We ran PBE on ScSbO4 (Cmmm) (strained +5.4% in shear between [001] and [010]) and found that its εs is 15.5.
We ran PBE on cubic barium chloride (Fm-3m) (+0.75% uniaxial strain parallel to [001]) and found that its εs is 8.4. When unstrained BaCl2 (Pnma) is measured, the static permittivity is 11.4 (298 K, at 60 MHz).
We ran LDA on RbMgScN2 (P-4m2) and found that its εs is 11.0.
We ran PBEsol on LiInO2 (I41/amd) (+2.4% biaxial strain in the (001) plane, other dimensions held) and found that its εs is 29.2.
We ran r2SCAN on zinc-blende ZnS (strained +3.6% in shear between [001] and [110]) and found that its εs is 8.6. As measured, unstrained ZnS (β, F-43m) has a static permittivity of 8.3.
We ran PBEsol on MgZnO2 (P4/mmm) (-4.5% uniaxial strain parallel to [100]) and found that its εs is 16.0.
We ran LDA on rhombohedral LaAlO3 (R-3c) (+2.4% uniaxial strain along [1-100]) and found that its εs is 25.6. In the lab, unstrained LaAlO3 (pseudocubic, R-3c) shows a static permittivity of 24.
When rubidium bromide (Pm-3m) (+2% (001) biaxial strain) is calculated with PBEsol+D3(BJ), the εs is 7.0. Experimentally, unstrained RbBr (Fm-3m) has a static permittivity of 5 (at 2 MHz).
We ran PBEsol on Ruddlesden-Popper barium orthostannate (I4/mmm) and found that its εs is 19.9.
When titanium orthosilicate (F-43m) is calculated with PBE, the εs is 5.0. Experiment gives Ti0.5Si0.5O2 (alloy) a static permittivity of 23 (sol-gel film calcined at 600 C, 0.5 kHz to 13 MHz, approximate).
We ran PBEsol on KZnLaH6 (P3m1) (+3% shear strain between [0001] and [1-100]) and found that its εs is 25.2.
When Al4PAs2Sb (Pmm2) is calculated with PBEsol (remark: doubtful), the εs is 12.1.
We ran PBE on Ba2OI2 (Cmmm) and found that its εs is 14.8.
We ran PBEsol on γ-silicon nitride (Fd-3m) and found that its εs is 12.6. Measurements on Si3N4 (phase not stated) find a static permittivity of 7 (298 K).
When anatase hafnium oxide (I41/amd) is calculated with LDA, the εs is 12.4. Experiment gives HfO2 (phase not stated) a static permittivity of 25 (gate dielectric).
When LiCaN (Pnma) (+1% (001) biaxial strain) is calculated with PBEsol, the εs is 13.2.
We ran r2SCAN+D3(BJ)-ATM on H2CdO2 (P-3m1) (-1.5% uniaxial strain parallel to [0001]) and found that its εs is 7.6.
When Zn4S3Se (R3m) is calculated with PBE, the εs is 9.8.
When Li2SrSnS4 (I-42m) (under uniaxial strain of +2.4% in the [100] direction, other dimensions fixed) is calculated with PBEsol, the εs is 11.2.
When TiSi3O8 (Cmmm) is calculated with PBEsol, the εs is 22.7.
We ran r2SCAN on hafnium titanate (Pmc21) (-1.5% (100) biaxial strain) and found that its εs is 17.6. Experiment gives unstrained HfTiO4 (alloy, Pbcn) a static permittivity of 33 (293 K, dielectric measurement at 1 kHz).
When MgCdIn4O8 (F-43m) is calculated with PBEsol, the εs is 10.1.
We ran PBEsol on Al3PAs2 (P3m1) (+0.5% (0001) biaxial strain) and found that its εs is 11.2.
When Sr2OS (R-3m) is calculated with PBE, the εs is 18.5.